DFT results

Compound & Space group & System & Functional & Remark & Result & experimental value \\
\hline
KInCl3 & R3 & -0.5% biaxial strain in the (0001) plane & AK13 & - & average electronic part of the relative permittivity 2.729; n$_{avg}$ (long-wavelength limit, mean over directions) 1.652 & - \\
Ru$_2$SrSiP & I4mm & - & PBEsol+DMFT & - & largest paramagnetic-state d-shell local moment at long times 0.000 μB; largest instantaneous d-shell moment m$_{inst}$ 1.407 μB; quasiparticle mass enhancement factor m*/m$_b$ 1.092 & - \\
ordered MgSi$_{0.5}$Ge$_{0.5}$Sb$_2$ & I$\bar{4}$ & - & DD-RSH-CAM & - & calculated E$_{gap}$ 1.04 eV & - \\
Pb$_3$HgS$_3$Se & R3m & - & MACE-MPA-0 (machine-learned potential) & - & formation energy from the elements -0.39 eV/atom & - \\
Ru$_9$W$_2$Mo & P$\bar{3}$m1 & - & GGA-PBEsol & - & C$_{33}$ 667.0 GPa; C$_{44}$ 163.0 GPa; ν$_H$ 0.266; v$_L$ (polycrystal) 6.539 km/s; transverse sound velocity v$_t$ of the polycrystalline aggregate 3.695 km/s; θ$_D$ from elastic constants 509.2 K & - \\
SnInAu$_2$Sb$_2$ & R3m & - & GGA-PBEsol & - & C$_{33}$ 83.96 GPa; C$_{44}$ 11.82 GPa; ν$_H$ 0.456; v$_L$ (polycrystal) 3.038 km/s; transverse sound velocity v$_t$ of the polycrystalline aggregate 0.864 km/s; θ$_D$ from elastic constants 100.4 K & - \\
alpha-WO$_3$ & P4/ncc & +3% strain along [110], no Poisson relaxation & r²SCAN & - & calculated minimum direct band gap 1.136 eV & unstrained WO3 (P21/c): smallest direct gap = 3.5 eV (direct optical gap, photoelectrochemical) \\
Sn2Si3Ge3 & Pm & - & r²SCAN & - & cell volume per atom 24.4 Å³ per atom & - \\
ordered In$_{0.5}$Ga$_{0.5}$As$_{0.5}$P$_{0.5}$ & P$\bar{4}$m2 & -0.75% uniaxial strain parallel to [001] & HSE & - & calculated minimum direct band gap 1.200 eV; energy relative to the unstrained structure 0.321 meV atom⁻¹; applied uniaxial stress (σ > 0 for tension) -0.560 GPa & - \\
GaNi$_2$Co & P4/mmm & - & DFT-LDA & - & magnetic moment 0.41 μ_B/atom & - \\
Ba2Al3Si & P-6m2 & - & optPBE-vdW & - & N(E) within ~0.2 eV of E$_F$ 0.697 states/eV per atom & - \\
Ag$_2$InSb & Pmmm & - & OFR2 & doubtful: it relaxed to a cell whose proportions differ from the given one's by over 8% & N(E) within ~0.2 eV of E$_F$ 0.405 states/eV per atom; avg. Fermi velocity v$_F$ 8.704 10⁵ m/s & - \\
A15 IrV$_3$ & - & - & GGA-PBEsol & without LO-TO splitting & highest optical phonon frequency at Γ 334 1/cm & - \\
LaNiSb & F-43m & - & DFT-LDA & - & bulk modulus B 96 GPa & - \\
AlZn$_2$PdPt$_2$Ti$_3$ & Amm2 & - & DFT-LDA & doubtful: it includes the strain energy of another functional's geometry & formation energy from the elements -0.74 eV/atom & - \\
In$_2$CaO$_4$ & Cmcm & +1.5% isotropic strain within the (100) plane & GGA-PBEsol & - & cell volume per atom 12.9 Å³ per atom & - \\
Bi$_2$In$_2$Se$_5$ & P$\bar{3}$m1 & -4.5% isotropic strain within the (0001) plane & DFT-LDA & - & energy relative to the unstrained structure 26.65 meV atom⁻¹; direction-averaged in-plane stress σ$_{ip}$ (positive for tension) -3.195 GPa & - \\
CuHg2AlSe3S & Cm & - & DFT-LDA & doubtful: it includes the strain energy of another functional's geometry & mixing energy relative to CuHg$_2$AlS$_4$ and CuHg$_2$AlSe$_4$ in the I$\bar{4}$2m structure 2.451 meV atom⁻¹ & - \\
Zn4SSeTe2 & Cm & -3% uniaxial strain along [010] & N12 & - & calculated E$_{gap}$ 0.44 eV & - \\
InGa$_3$PBi$_3$ & Amm2 & - & r²SCAN+D4 & - & formation energy from the elements 0.01 eV/atom & - \\
TaRhCo & P63/mmc & - & HSE & - & frequency of the lowest Γ-point optical mode (negative values denote imaginary frequencies) 74.31 1/cm & - \\
PCl$_2$Br & P1 & lattice fixed to that of AsCl$_2$Br & HISS & - & calculated minimum direct band gap 3.755 eV & - \\
ZnInTlSiTe$_4$ & I222 & +1% uniaxial strain parallel to [100] & GGA-PBEsol & - & energy relative to the unstrained structure 0.491 meV atom⁻¹; applied uniaxial stress (σ > 0 for tension) 0.552 GPa & - \\
PdPtAl$_2$ & P4/mmm & lattice fixed to that of Mg$_2$PtPd & WC+SOC & - & N(E) within ~0.2 eV of E$_F$ 0.428 states/eV per atom; avg. Fermi velocity v$_F$ 6.397 10⁵ m/s & - \\
L12 AlNi$_3$ & - & +3.6% isotropic strain within the (110) plane & SOGGA & - & N(E) within ~0.2 eV of E$_F$ 0.956 states/eV per atom; avg. Fermi velocity v$_F$ 2.288 10⁵ m/s; spin polarization near the Fermi level -40.59 %; highest spin moment of any atom 0.249 μB; energy relative to the unstrained structure 33.68 meV atom⁻¹; direction-averaged in-plane stress σ$_{ip}$ (positive for tension) 13.28 GPa & unstrained AlNi3 (cubic Cu3Au type (L1_2), Pm-3m): ordered moment = 0.075 μB (for Ni, magnetisation) \\
W$_4$ZrSc & F$\bar{4}$3m & -0.75% isotropic strain within the (111) plane & r²SCAN+SOC & - & calculated E$_{gap}$ 0.00 eV & - \\
AgTi & Pmma & +2.4% isotropic strain within the (010) plane & LAK & - & calculated E$_{gap}$ 0.00 eV & - \\
PdNi$_5$Na$_4$ & Cm & - & SOGGA & - & magnetic moment 0.19 μ_B/atom & - \\
ZrSc$_2$Mg & P4mm & - & PET-MAD-S 1.6 (machine-learned potential) & - & formation energy from the elements 0.03 eV/atom & - \\
FrK3Br4 & Cmmm & - & HSE & - & ρ$_{calc}$ 3.335 g cm⁻³; average nearest-neighbor distance 3.378 Å; lattice parameter a 9.792 Å; lattice parameter b 13.81 Å; unit-cell edge length c 4.861 Å; mean distance d$_{avg}$ of the 6 nearest atoms from the Br site 3.453 Å & - \\
CuY$_3$Mg$_3$Si$_2$ & P$\bar{6}$2m & - & r²SCAN & - & N(E) within ~0.2 eV of E$_F$ 0.256 states/eV per atom & - \\
Pd$_2$P & Fm$\bar{3}$m & - & GGA-PBEsol & - & bulk modulus B 183 GPa & - \\